First-principles data

compound & space group & case & method & remark & result & expt. \\
\hline
RhPtCuAl3 & P4mm & - & PET-OMat-S (machine-learned potential) & - & volume 13.9 Å³ per atom & - \\
ordered Ge$_{0.5}$Si$_{0.5}$O$_2$ & I4$_1$/a & on the lattice of ZrSiO4 & BLYP & - & calculated smallest direct gap 0.449 eV & - \\
NaCaF$_3$ & Pm$\bar{3}$m & - & DFT-r2SCAN & - & volume 16.9 Å³ per atom & - \\
CsCl-type cobalt monoaluminide & - & -0.5% biaxial strain in the (001) plane & EAM (force field) & - & volume 13.1 Å³ per atom & - \\
cubic dilithium sulfide & - & +3% biaxial strain in the (110) plane, other dimensions held & HSE06@PBE & - & calculated smallest direct gap 5.006 eV & - \\
LiBGeO$_4$ & I$\bar{4}$ & - & WC & - & volume 10.1 Å³ per atom & volume 9.99 Å³/atom (diffraction) \\
WMoGe & P3m1 & - & DFT-r2SCAN & without LO-TO splitting & highest zone-center phonon 236 cm⁻¹ & - \\
MoSiC$_2$ & P6$_3$mc & - & DFT-r2SCAN & - & formation energy 0.21 eV per atom & - \\